When an In dopant on a Si site (In_{Si}) in Y4SiAsS2 (P2/m) (on 1 of 4 sublattice sites) is calculated with PET-OMAD-S (machine-learned potential), the substitution energy is 1.64 eV. When Na2SrCoO4 (I-4) is calculated with DFT (PBEsol), the enthalpy of formation is -1.66 eV atom⁻¹. We ran HISS on Ca3Pd2 (R-3) and found that its mean density of states in a window of roughly ±0.4 eV centred on EF is 0.365 states/eV per atom. When LaGe3 (R-3m) is calculated with DFT (PBEsol), the mean density of states in a window of roughly ±0.4 eV centred on EF is 0.423 states/eV per atom. When La3Pd3PtGa4 (Imm2) is calculated with PET-MAD-S 1.6 (machine-learned potential), the Voigt–Reuss–Hill shear modulus is 14.99 GPa, the Hill-averaged Young's modulus is 42.27 GPa, the largest normal-mode wavenumber at the simulation cell's Brillouin-zone center is 204.3 cm⁻¹, the ΔH_mix relative to La3Pd4Ga4 (Immm) and La3Pt4Ga4 (Immm) is 6.917 meV/atom, the Poisson's ratio (Voigt–Reuss–Hill average) is 0.410 and the longitudinal sound speed in the polycrystalline material is 3.409 km/s. We ran DFT-LDA on a P dopant on a Se site (P_{Se}) in Y4TeSe2 (R-3m) (x_P = 25%) and found that its mean density of states in a window of roughly ±0.4 eV centred on EF is 0.664 states/eV per atom. When Cd substituting for Zn in YIrZn (P31m) (1 in 9) is calculated with SCAN+rVV10 (remark: doubtful: it includes the strain energy of another functional's geometry), the substitution energy is 0.50 eV. We ran MACE-MPA-0 (machine-learned potential) on WRhPtNi (I-4m2) and found that its enthalpy of formation is -0.27 eV atom⁻¹. We ran HSE12s on the (0001) surface of Cu4Al (P-3m1) (20.3 Å film) and found that its calculated Eg is 0.00 eV. We ran DFT-LDA on BZrN2Cl (I-4m2) and found that its hole effective mass (harmonic mean over directions) is 1.072 m_e. We ran r2SCAN+rVV10 on neutral antisite Ta on the Co sublattice (Ta_{Co}) in TaRhCoZn (F-43m) (32-atom supercell) (remark: doubtful) and found that its mean density of states in a window of roughly ±0.4 eV centred on EF is 0.405 states/eV per atom, its spin polarisation of the electronic states near the Fermi level is 16.98 %, its net spin magnetic moment per cell is 9.415 Bohr magnetons and its maximum site-projected spin moment is 1.439 Bohr magnetons. When the (010) surface of Ag3AuS2 (Ibam) (6.3 Å film) is calculated with MS1, the CBM depth below vacuum is 3.01 eV. We ran r2SCAN meta-GGA on Sr3PSb (Pmmn) and found that its conduction-band effective mass is 0.50 m_e. We ran vdW-DF on an Al dopant on a Sn site (Al_{Sn}) in MgAg2Sn (P4/mmm) (on 1 of 8 sublattice sites) (remark: doubtful: it includes the strain energy of another functional's geometry) and found that its substitution energy is -0.24 eV. We ran HISS on ZrNi2Si2 (Fmmm) and found that its cell volume per atom is 13.3 Å³/atom. When ZrNi2Si2 (I4/mmm) is measured, the volume is 13.61 Å³/atom (diffraction). We ran r2SCAN meta-GGA on As substituting for Cu in stannite Cu2ZnGeSe4 (I-42m) (1 in 8) and found that its calculated occupied-unoccupied gap is 0.000 eV. We ran DFT (PBEsol) on the (110) surface of Co4PtAl5 (P4/mmm) (7.9 Å film) and found that its mean density of states in a window of roughly ±0.2 eV centred on EF is 0.681 states/eV per atom, its spin polarisation of the electronic states near the Fermi level is -3.76 % and its maximum site-projected spin moment is 0.606 Bohr magnetons. We ran r2SCAN+rVV10 on an As dopant on a Si site (As_{Si}) (site 3 of 3) in Ca2RhPt3Si4 (C222) (on 1 of 12 sublattice sites) and found that its mean density of states in a window of roughly ±0.4 eV centred on EF is 0.365 states/eV per atom. We ran DFT (PBEsol) on a sheet of InSe2 and found that its calculated widest band gap in the vicinity of the Fermi level is 0.528 eV and its calculated occupied-unoccupied gap is 0.528 eV. We ran r2SCAN meta-GGA on Zn2Au10Ga9Sb9 (Cm) (pair arrangement: intermediate) and found that its minimum Zn–Zn separation is 4.539 Å. When MgLu2B6 (P6/mmm) is calculated with TM, the mean density of states in a window of roughly ±0.4 eV centred on EF is 0.259 states/eV per atom. We ran PET-OMAD-S (machine-learned potential) on CaPtPdGa2 (P4/nmm) and found that its lowest optical phonon frequency at Γ (imaginary shown as negative) is 43.37 cm⁻¹. When an Ag dopant on a Co site (Ag_{Co}) in Co3Si (P6_3/mmc) (on 1 of 18 sublattice sites) is calculated with HSE06 hybrid DFT, the mean density of states in a window of roughly ±0.4 eV centred on EF is 0.444 states/eV per atom. When Pt substituting for Rh (12-fold site) in LaRh6Sn4 (P-6m2) (1 in 18) is calculated with HSE06 hybrid DFT, the mean density of states in a window of roughly ±0.4 eV centred on EF is 0.324 states/eV per atom.